crystal  space group  system  lab value  theory  remark  result
Sn2GeSi  P-4m2  under 4 GPa  -  MACE-MPA-0 (machine-learned potential)  -  mean atomic volume 26 Å³ per atom
Pb2Sn2STe2Se  Pm  -  -  hybrid DFT (HSE06)  -  computed band gap Eg 1.1 eV
RhP  Pnma  -  -  DFT-PBEsol  -  D(E) averaged from about 0.2 eV below to about 0.2 eV above EF 0.447 states/eV per atom
PbOsTaLi  F-43m  -  -  PET-OMat-S (machine-learned potential)  -  polycrystalline longitudinal sound velocity 4.143 km s⁻¹; shear sound speed (polycrystalline) 2.116 km s⁻¹; elastic Debye temperature θD 275.8 K
ZrPt5Sb  P4/mmm  -  -  PET-MAD-S 1.6 (machine-learned potential)  -  Hill shear modulus 57.93 GPa; Hill Young's modulus EH 153.3 GPa; elastic modulus C11 229.0 GPa; elastic modulus C12 114.4 GPa; elastic modulus C13 105.1 GPa; elastic modulus C33 201.1 GPa
HgLiCsSe2  I-4m2  -  -  PBEsol+D3  -  direction-averaged hole mass mh (harmonic mean) 0.375 m₀
Ca2RbCl5  Immm  under 4.5 GPa  -  DFT-PBEsol  -  static k value 7
Ru2BaO6  P-31m  -  -  DFT (r2SCAN)  -  heat of formation -1.6 eV/atom
HfSnO3  R3m  (0001) plane strained biaxially by -1.5%  -  hybrid DFT (HSE06)  -  computed band gap Eg 3.8 eV
Mg2SeTe  R-3m  -0.5% [1-100] uniaxial strain  -  LAK  -  elastic strain energy 0.180 meV/atom; applied uniaxial stress (σ > 0 for tension) -0.463 GPa
Nb3P2  P4/mbm  -  -  MACE-MPA-0 (machine-learned potential)  -  frequency of the lowest Γ-point optical mode (negative values denote imaginary frequencies) 89.15 cm-1
SnNi  P6_3/mmc  -  -  optB86b-vdW  -  computed band gap Eg 0.0 eV
TaNb2Sb3  Imm2  -  -  DFT-PBEsol  without LO-TO splitting  highest Γ-point phonon frequency 244 cm-1
GaAlN2  C2/m  -  -  DFT-PBEsol  -  mean atomic volume 10 Å³ per atom
SiC  P42/mnm  +1.6% biaxial strain in the (001) plane  -  WC  -  elastic strain energy 7.085 meV/atom; mean in-plane normal stress in the tension-positive convention 7.163 GPa
Co2CaGe2  I4/mmm  using the BaCo2Ge2 cell parameters  -  hybrid DFT (HSE06)  without LO-TO splitting  highest Γ-point phonon frequency 288 cm-1
Sn4Ge7Pb  P3m1  -  -  SOGGA  -  heat of formation 0.1 eV/atom
GaIn3Te10  Cm  -  -  PET-MAD-S 1.6+D3(BJ) (machine-learned potential)  -  heat of formation -0.3 eV/atom
AgLa  Cmcm  -  -  DFT-PBEsol  without LO-TO splitting  highest Γ-point phonon frequency 125 cm-1
Cs2Mg2PAs  P4mm  -  -  DFT-PBEsol  -  mean atomic volume 29 Å³ per atom
Heusler Co2MnGa  Fm-3m  -  Co2MnGa (Fm-3m): highest zone-centre phonon 260 cm⁻¹ (film, room-temperature infrared reflectance and transmittance)  HSE12  doubtful; without LO-TO splitting  highest Γ-point phonon frequency 250 cm-1
GeSi5N8  F-43m  +0.8% uniaxial strain along [111]  -  r2SCAN+D3(BJ)-ATM  -  computed band gap Eg 4.1 eV
SrTe  P6_3/mmc  -  SrTe (Fm-3m): smallest direct gap 3.6 eV (optical spectroscopy)  hybrid DFT (HSE06)  -  computed band gap Eg 2.6 eV
Zn6AgZr2  P6/mmm  -  -  DFT (r2SCAN)  -  mean atomic volume 17 Å³ per atom
Ge2Sn4SiC  Amm2  -  -  WC  -  D(E) averaged from about 0.2 eV below to about 0.2 eV above EF 0.203 states/eV per atom
FeSi-type ReSi  -  -  -  DFT (r2SCAN)  -  e-ph coupling constant 0.820; electron mean free path λ (300 K) 1.944 nm
Si4Ge2SnC  Cm  -  -  DFT (r2SCAN)  -  density 4.020 g/cc; average nearest-neighbour interatomic distance 2.187 Å; unit-cell parameter a 13.36 Å; unit cell dimension b 3.804 Å; cell parameter along the c axis 6.324 Å; lattice parameter β (conventional cell) 93.38 deg
Y2TeSeF2  C2/m  -  -  EV93  doubtful  electron band mass 0.49 m₀
AlGa4N2As3  R3m  using the Ga4AlN2P3 cell parameters  -  rMGGAC  -  D(E) averaged from about 0.2 eV below to about 0.2 eV above EF 0.055 states/eV per atom
AgIrSc2  P4/mmm  -  -  hybrid DFT (HSE06)  -  D(E) averaged from about 0.2 eV below to about 0.2 eV above EF 0.469 states/eV per atom; average band velocity magnitude at EF 5.933 10⁵ m/s; Hill shear modulus 54.94 GPa; Hill Young's modulus EH 144.6 GPa; elastic modulus C11 221.8 GPa; elastic modulus C12 83.87 GPa
downeyite (SeO2)  -  (001) plane strained biaxially by -1%  -  HISS  -  computed band gap Eg 5.8 eV
h-BN  P6_3/mmc  sheared by +1.5% between the [1-100] and [0001] axes  -  rev-vdW-DF2  doubtful: the cell isn't fully relaxed  elastic strain energy 0.035 meV/atom; τ 0.086 GPa